Computed values

(112̄0)-oriented ordered In₀.₅Al₀.₅Sb surface [R3m], d_slab = 9.1 Å
functional: DFT (PBE)
VBM depth below vacuum: 4.74 eV

diamond-cubic Ge [Fd-3m], (111) surface, 13.1 Å film, hydrogen-capped
functional: DFT (PBEsol)
VBM depth below vacuum: 4.36 eV

chalcopyrite CuAlSe2 [I-42d], (110) surface, 5.9 Å film
functional: DFT (PBEsol)
VBM depth below vacuum: 5.50 eV

wurtzite InP [P63mc], (11-20) surface, 4.2 Å film
functional: DFT (r2SCAN)
VBM depth below vacuum: 5.79 eV
experimental value: InP (phase not stated): ionisation energy 5.69 eV (photothreshold)

(112̄0)-oriented ordered AlP₀.₅As₀.₅ surface [R3m], d_slab = 7.9 Å
functional: PBE+D3(BJ)
VBM depth below vacuum: 5.68 eV

(110)-oriented rock-salt rubidium hydride surface, d_slab = 10.5 Å
functional: DFT (PBEsol)
VBM depth below vacuum: 3.14 eV

CdGeO3 [R-3c], (11-20) surface, 7.9 Å film
functional: DFT (r2SCAN)
VBM depth below vacuum: 6.79 eV

(100)-oriented Mg₂CaSn₂S₅ surface [I4/mmm], d_slab = 8.0 Å
functional: PW91
VBM depth below vacuum: 4.55 eV

(101̄0)-oriented 2H-aluminum nitride surface, d_slab = 13.5 Å
functional: DFT-LDA
VBM depth below vacuum: 5.95 eV
experimental value: AlN (P63mc): ionisation energy 9.5 eV (air-exposed epitaxial film, unchanged after sputter and anneal, synchrotron ARUPS)

(010)-oriented monoclinic lanthanum borate surface, d_slab = 5.1 Å
functional: DFT-LDA
VBM depth below vacuum: 6.74 eV

(0001)-oriented α-gallium(III) oxide surface, d_slab = 9.0 Å
functional: DFT-LDA
VBM depth below vacuum: 7.24 eV

SnO [Pmn21], sheet, 2 layers
functional: PBE0@PBE
VBM depth below vacuum: 6.14 eV
experimental value: SnO (P4/nmm): ionisation energy 4.65 eV (film, p-type, measured in air, photoelectron spectroscopy in air)

(101̄0)-oriented hexagonal diamond silicon surface, H-capped slab of thickness 10.0 Å
functional: DFT (PBE)
VBM depth below vacuum: 4.50 eV

zirconium disulfide (ZrS₂) [P3̄m1], isolated sheet, 3-layer-thick film
functional: PBE+D3(BJ)
VBM depth below vacuum: 6.36 eV
experimental value: ZrS2 (P-3m1): ionisation energy 6.9 eV (single crystal, (001) face, photoemission threshold)

(001)-oriented ZnSn₂O₅ surface [Cmcm], d_slab = 5.2 Å
functional: LAK
VBM depth below vacuum: 6.37 eV

SnBiSbS₄, v_S× defect (next to 3 Bi) in a sheet, 28-atom host supercell
functional: DFT (PBEsol)
VBM depth below vacuum: 5.27 eV

(100)-oriented t-hafnia surface, d_slab = 7.2 Å
functional: HSE06@PBE
VBM depth below vacuum: 7.06 eV

(110)-oriented cubic cesium iodide surface, d_slab = 9.9 Å
functional: DFT (PBE)
VBM depth below vacuum: 4.91 eV
experimental value: CsI (Pm-3m): ionisation energy 6.45 eV (photoelectric threshold)

K4BePAs [R3m], (11-20) surface, 8.5 Å film
functional: RPBE+D3
VBM depth below vacuum: 2.64 eV

ScInAl2N4 [P3m1], (11-20) surface, 5.0 Å film
functional: DFT (PBEsol)
VBM depth below vacuum: 4.78 eV

SrCu2O3 [Cmmm], (100) surface, 7.8 Å film
functional: WC
VBM depth below vacuum: 4.21 eV

(112̄0)-oriented hexagonal cesium magnesium chloride surface, d_slab = 14.9 Å
functional: DFT (PBEsol)
VBM depth below vacuum: 6.52 eV

hafnium silicate (HfSiO₄) [F4̄3m], (110) surface plane, d_slab = 8.7 Å
functional: DFT (PBE)
VBM depth below vacuum: 5.89 eV

ordered InCl₀.₅Br₀.₅ [Amm2], isolated sheet, 3-layer-thick film
functional: rev-vdW-DF2
remark: doubtful
VBM depth below vacuum: 4.67 eV

silica (SiO₂), thin (001)-oriented layer, roughly 9 angstroms thick
functional: HSE06@PBE
VBM depth below vacuum: 9.48 eV

SnGeS4, sheet
functional: DFT (PBEsol)
VBM depth below vacuum: 6.46 eV

chromium triiodide (CrI₃), isolated sheet
functional: vdW-DF2
VBM depth below vacuum: 5.68 eV

Bi4S3Te3, sheet
functional: DFT (PBE)
VBM depth below vacuum: 5.56 eV

Ga2TeSe [P63mc], sheet, 3 layers
functional: SCAN
remark: doubtful
VBM depth below vacuum: 5.70 eV

(010)-oriented MgZn₂S₃ surface [Cm], d_slab = 17.2 Å
functional: DFT (PBE)
VBM depth below vacuum: 5.91 eV

rhombohedral molybdenum disulphide, isolated sheet, 3-layer-thick film
functional: PBE+D3(BJ)
remark: doubtful
VBM depth below vacuum: 5.18 eV
experimental value: MoS2 (2H monolayer, P63/mmc): ionisation energy 6.02 eV (monolayer, UPS)

Sb₂SeTe₂ [R3m], isolated sheet, 3-layer-thick film
functional: hybrid DFT (HSE06)
remark: doubtful
VBM depth below vacuum: 5.49 eV